Computed values

15R-SiC (R3m), -1% biaxial strain in the (0001) plane | DFT (PBEsol) | lowest zone-center optical phonon frequency (negative if imaginary) 161.1 cm^-1 | relative permittivity εr (electronic contribution, averaged over directions) 7.148 | long-wavelength refractive index n∞ averaged over polarisation directions 2.674 | refractive index difference ne − no 0.068 [observed: SiC (15-layer polytype, R3m): size of the birefringence 0.0474 (doped, at 584 nm, interference fringes in a prism); unstrained SiC (15R, R3m): electronic permittivity 6.52 (in the basal plane, 300 K), refractive index 2.6263 (at 691 nm, in the basal plane, prism minimum deflection)]
LiScF4 (R-3m) | SevenNet-l3i5 (machine-learned potential) | C44 36.68 GPa
Pb2ZrNbO6 (P4mm) | MACE-MPA-0 (machine-learned potential) | cell volume per atom 14.7 Å³/atom
MgIn3 (No. 221), on the lattice of NaIn3 | DFT (PBEsol) | electronic DOS in a window of about ±0.2 eV centered on the Fermi energy 0.397 states/eV per atom | modulus of rigidity (Hill average) 8.12 GPa | aggregate Young's modulus Y (VRH) 22.81 GPa | C11 48.24 GPa | C12 35.62 GPa | C44 9.61 GPa